DFT results

formula & space group & system & method & remark & incompressibility [GPa] & experiment \\
\hline
rhombohedral ZrGeSi$_{4}$N$_{8}$ & R3m & - & PET-MAD-S 1.6 (machine-learned potential) & - & 254 & - \\
monoclinic WGeSi & Cm & - & PET-OMat-S (machine-learned potential) & - & 186 & - \\
cubic PdTe$_{2}$ & Pa$\bar{3}$ & - & DFT (r2SCAN) & doubtful: differences from other cells or methods may come from unequal k-meshes, smearings or other settings & 76 & PdTe2 (trigonal layered CdI2-type, P-3m1): bulk modulus 62.9 GPa (powder, 300 K, high-pressure XRD) \\
rhombohedral Al$_{2}$Ga$_{3}$PAs$_{4}$ & R3m & - & MACE-MPA-0+D3(BJ) (machine-learned potential) & - & 83 & - \\
bcc Fe & Im-3m & - & MACE-MPA-0 (machine-learned potential) & - & 204 & bulk modulus 160 GPa (approximate) \\
VCrMo4N6 & P3m1 & - & PET-OMat-S (machine-learned potential) & - & 315 & - \\
BaSrMo2O6 & P4/mmm & - & PET-OMat-S (machine-learned potential) & - & 151 & - \\
monoclinic CrMo$_{2}$Hf & P2/m & - & SevenNet-0 (machine-learned potential) & doubtful: it relaxed to a cell whose proportions differ from the given one's by over 8% & 172 & - \\
orthorhombic AlGaTi$_{2}$ & Cmmm & - & DFT (PBEsol) & - & 126 & - \\
α-quartz GeO$_{2}$ & - & - & DFT (PBEsol) & - & 38 & bulk modulus 30.5 GPa (quartz) \\
Ga2Al2As3Sb & Pm & - & GFN1-xTB (tight binding) & - & 61 & - \\
orthorhombic Sn$_{3}$SiO$_{8}$ & Immm & - & rigid-ion Morse (force field) & - & 226 & - \\
Mg2Cd2ZnHgTe6 & P1 & - & PET-OMAD-S (machine-learned potential) & - & 39 & - \\
hexagonal GaS & P6$_{3}$/mmc & - & vdW-DF-cx & - & 71 & - \\
trigonal MoHfCaO$_{6}$ & P312 & - & MACE-MPA-0 (machine-learned potential) & - & 93 & - \\
tetragonal MnKAs & P4/nmm & - & DFT (PBEsol) & - & 23 & - \\
trigonal HgPt$_{2}$Te$_{3}$ & P$\bar{3}$m1 & - & MACE-MPA-0 (machine-learned potential) & - & 51 & - \\
monoclinic GaCuBr$_{4}$ & C2/m & - & DFT (LDA) & - & 35 & - \\
orthorhombic Al$_{3}$GaSb$_{2}$As$_{2}$ & Amm2 & - & MACE-MPA-0 (machine-learned potential) & - & 58 & - \\
trigonal NbSiC$_{2}$ & P3m1 & - & PET-OMat-S (machine-learned potential) & - & 185 & - \\
tetragonal ScLi$_{5}$N$_{2}$Te & P4/mmm & - & DFT (LDA) & - & 57 & - \\
MnZrO3 & R3c & - & SevenNet-0 (machine-learned potential) & - & 142 & - \\
Co4PtSi10 & C2/m & - & MACE-MPA-0 (machine-learned potential) & - & 170 & - \\
trigonal HgZn$_{3}$STe$_{3}$ & P3m1 & - & PET-OMat-S (machine-learned potential) & - & 42 & - \\
tetragonal GaBP$_{2}$ & P$\bar{4}$m2 & on the lattice of InBP2 & DFT (PBE) & - & 59 & - \\
tetragonal CuCdO$_{2}$ & P4/mmm & - & DFT (PBEsol) & - & 152 & - \\
β-Si$_{3}$N$_{4}$ & - & started as P63 & DFT (PBE) & - & 233 & bulk modulus 234 GPa (β) \\
orthorhombic B$_{2}$NP & Ima2 & - & GFN1-xTB (tight binding) & - & 241 & - \\
3C-Ag & - & - & CHGNet 0.3.0 (machine-learned potential) & - & 74 & bulk modulus 105 GPa \\
trigonal HgCu$_{2}$SiO$_{4}$ & P$\bar{3}$m1 & - & SevenNet-l3i5 (machine-learned potential) & - & 146 & - \\
delta-NbH$_{2}$ & - & - & DFT (PBE) & - & 180 & - \\
cubic AlP & - & - & DFT (r2SCAN) & - & 91 & bulk modulus 95 GPa \\